{"formula": "ordered Sn0.2Ge0.8S0.4Te0.6", "sg": "Cm, no. 8", "xc": "r²SCAN-L", "remark": "doubtful: it relaxed to a cell whose proportions differ from the given one's by over 8%", "formation energy [eV per atom]": -0.15}
{"formula": "AlBAsSb", "sg": "Pmm2, no. 25", "case": "-0.5% biaxial strain in the (001) plane", "xc": "HSE06", "average DOS within approximately ±0.2 eV of the Fermi level [states/eV per atom]": 0.009}
{"formula": "YBiO4", "sg": "I41/amd, no. 141", "xc": "PBEsol", "remark": "doubtful", "static k value": 17.5}
{"formula": "Ti2Cu3Ag", "sg": "P-6m2, no. 187", "xc": "HSE06", "bulk modulus B0 [GPa]": 129}
{"formula": "SrMg2S3", "sg": "P-3m1", "xc": "DD-PBE0", "theoretical Eg (direct) [eV]": 4.173}
{"formula": "ordered ZrSe1.75S0.25", "sg": "Cm, no. 8", "xc": "DD-r²SCANH+SOC", "theoretical electronic band gap [eV]": 0.95}
{"formula": "MoSi2-type Cr2Al", "case": "+0.8% biaxial strain in the (110) plane", "xc": "HISS", "remark": "without LO-TO splitting", "ω_max(Γ) [1/cm]": 455}
{"formula": "PbS", "sg": "P21/m, no. 11", "case": "at 3 GPa", "xc": "optB86b-vdW", "average volume per atom [Å³/atom]": 26.7, "measured": "PbS (Fm-3m) at ambient pressure: volume = 26.15 Å³/atom (diffraction)"}
{"formula": "ScAuAg2", "sg": "I4/mmm, no. 139", "xc": "PBEsol", "Debye temperature from elastic constants [K]": 263.1}
{"formula": "ordered Mg0.75Cd0.25O", "sg": "P4/nmm, no. 129", "xc": "PBEsol", "minimum optical phonon frequency ω_min at the Γ point (imaginary modes negative) [1/cm]": 67.39}
{"formula": "ZrSn2S4Se2", "sg": "P3m1", "case": "-3% uniaxial strain along [11-20]", "xc": "HSE06+D3(BJ)", "minimum optical phonon frequency ω_min at the Γ point (imaginary modes negative) [1/cm]": 26.16}
{"formula": "HfNb3N4", "sg": "Pmmm, no. 47", "xc": "PBEsol", "average DOS within approximately ±0.2 eV of the Fermi level [states/eV per atom]": 0.443, "G_VRH [GPa]": 151.7, "Hill-averaged Young's modulus [GPa]": 393.4, "VRH Poisson's ratio": 0.297, "longitudinal sound velocity vl (polycrystalline) [km/s]": 7.258, "shear sound speed (polycrystalline) [km/s]": 3.903}
{"formula": "PtCu3", "sg": "P63/mmc, no. 194", "xc": "PET-OMAD-S (machine-learned potential)", "G_VRH [GPa]": 48.99, "Hill-averaged Young's modulus [GPa]": 135.2, "relative energy vs. the Pm-3m polymorph [meV per atom]": 12.15, "VRH Poisson's ratio": 0.380, "longitudinal sound velocity vl (polycrystalline) [km/s]": 4.413, "shear sound speed (polycrystalline) [km/s]": 1.940}
{"formula": "MgSrCu2", "sg": "P63/mmc, no. 194", "xc": "PBEsol", "average volume per atom [Å³/atom]": 22.3}
{"formula": "Ta2Ti3Ni", "sg": "R-3m, no. 166", "xc": "r2SCAN", "average volume per atom [Å³/atom]": 16.2}
{"formula": "La2Ti2O7", "sg": "C2/m, no. 12", "xc": "PBEsol", "average volume per atom [Å³/atom]": 16.2, "measured": "La2Ti2O7 (P21): volume = 12.65 Å³/atom (diffraction)"}
{"formula": "delta-Pd2Al3", "case": "+2% biaxial strain in the (11-20) plane", "xc": "PET-OMat-S (machine-learned potential)", "remark": "without LO-TO splitting", "ω_max(Γ) [1/cm]": 308}
{"formula": "Ag3InGa2O6", "sg": "C2/m, no. 12", "xc": "PBEsol+D3(BJ)", "effective mass of electrons [m0]": 0.30}
{"formula": "B2 AuMg", "sg": "Pm-3m", "xc": "SOGGA", "remark": "without LO-TO splitting", "ω_max(Γ) [1/cm]": 215}
{"formula": "MgAl2S4", "sg": "R-3m, no. 166", "xc": "DD-r²SCANH", "theoretical electronic band gap [eV]": 3.82, "measured": "MgAl2S4 (Pnma): band gap = 4.14 eV (single crystal, 300 K, optical energy gap)"}
{"formula": "ordered Mg0.25Cd0.5Hg0.25Te", "sg": "P-42m, no. 111", "case": "at 3 GPa", "xc": "HSE06", "theoretical electronic band gap [eV]": 1.64}
{"formula": "VWPt6", "sg": "P-6m2, no. 187", "xc": "HSE06", "theoretical electronic band gap [eV]": 0.00}
{"formula": "InAlCl6", "sg": "C2", "case": "+0.5% biaxial strain in the (001) plane", "xc": "vdW-DF-cx", "strain energy [meV per atom]": 0.287, "mean in-plane normal stress in the tension-positive convention [GPa]": 0.363}
{"formula": "HfGe3O8", "sg": "Cmmm", "xc": "PBEsol", "average volume per atom [Å³/atom]": 10.2}